Rb<sub>2</sub>AcLaS<sub>4</sub> (P2/m, No. 10), substitutional phosphorus impurity at the sulfur site (next to 2 Ac, 1 La and 3 Rb), 1 out of 16; optB88-vdW; calculated max. energy gap near E<sub>F</sub> 1.774 eV; calculated highest occupied to lowest unoccupied eigenvalue gap 0.177 eV
Tl<sub>2</sub>CuAsO<sub>4</sub> (P2<sub>1</sub>, No. 4), substitutional antimony impurity at the arsenic site, 1 out of 4; HSE06; calculated max. energy gap near E<sub>F</sub> 2.967 eV; calculated highest occupied to lowest unoccupied eigenvalue gap 2.967 eV
Mo2STe3 (P3m1), neutral Te vacancy (site 3 of 3), 24-atom cell; HSE06; calculated max. energy gap near E<sub>F</sub> 0.522 eV; calculated highest occupied to lowest unoccupied eigenvalue gap 0.522 eV
wolframite-type gallium tantalate; PBEsol; calculated max. energy gap near E<sub>F</sub> 3.513 eV; calculated highest occupied to lowest unoccupied eigenvalue gap 3.513 eV [experimental value: band gap = 4.61 eV (powder, diffuse reflectance)]